r²SCAN+D3(BJ) predicts that ordered SnS1.5Se0.5 (P-3m1) has a volume per atom of 23.9 Å^3/atom.
PET-OMAD-S (machine-learned potential) predicts that InZn5 (P4/mmm) has a volume per atom of 16.1 Å^3/atom.
r2SCAN gives In3NAs2 (I-4m2) a volume per atom of 23.5 Å^3/atom.
PET-OMAD-S (machine-learned potential) gives Ag5In (P4/mmm) a volume per atom of 17.6 Å^3/atom.
BEEF-vdW gives Rb2GeF2Cl4 (C2/m) a volume per atom of 27.2 Å^3/atom.
r2SCAN predicts that TiNbN2 (Pmma) has a volume per atom of 10.1 Å^3/atom.
r2SCAN gives LaCN2Br (P21/m) a volume per atom of 17.0 Å^3/atom.
HSE06 gives alpha-Ti (P63/mmc) a volume per atom of 17.2 Å^3/atom. In experiments on Ti (P63/mmc), the volume is 17.66 Å³/atom (diffraction).
PET-OMat-S (machine-learned potential) gives MnAl2 (P4/mmm) a volume per atom of 16.0 Å^3/atom.
HISS predicts that Be3Hg2SSe4 (R3m) has a volume per atom of 20.7 Å^3/atom.
r2SCAN gives CuAgAl10 (C2/m) a volume per atom of 15.6 Å^3/atom.
LAK gives AlGeO3 (P-31m) (at 2.5 GPa) a volume per atom of 11.7 Å^3/atom.